crystal, symmetry, method, result, lab value
MnCr2S4, C2/m, r2SCAN, magnetization M 0.00 μB/atom, "MnCr2S4 (Fd-3m): net moment = 0.176 μB/atom (roughly, in a non-collinear structure of the Yafet–Kittel type, at 1.8 K, by SQUID magnetometry, on a single crystal)"
Ba2O(O2), C2/m, r2SCAN, volumetric mass density 5.69 g/cm³; crystal binding energy relative to isolated atoms 4.87 eV/atom, -
Ti3Mn4Al, Im-3m, PBEsol, G 83 GPa; Young's modulus 216 GPa, -
MnSc2HfSe6, R3, r²SCAN+rVV10, volume 23.6 Å³ per atom, -